DFT results

Experiment gives unstrained Al2O3 (R-3c) a band gap of 8.8 eV. HSE06@PBE gives theta-alumina (space group No. 12) (-2% biaxial strain in the (001) plane) a calculated minimum direct band gap of 7.076 eV. When ZnCdSe2 (alloy, F-43m) is measured, the band gap is 2.1 eV (experimental value quoted from Adachi's 2009 compilation). HSE06@PBE predicts that ZnCdSe2 (space group R3m) has a calculated minimum direct band gap of 1.581 eV. When unstrained BeSe (zincblende, F-43m) is measured, the smallest direct gap is 5.5 eV (direct gap at zone centre). HSE gives zinc blende beryllium selenide (space group No. 216) (-3.6% uniaxial strain along [111]) a calculated minimum direct band gap of 5.267 eV. HSE06@PBE gives a two-dimensional structure of Sb<sub>2</sub>SeTe<sub>2</sub> a calculated minimum direct band gap of 1.193 eV.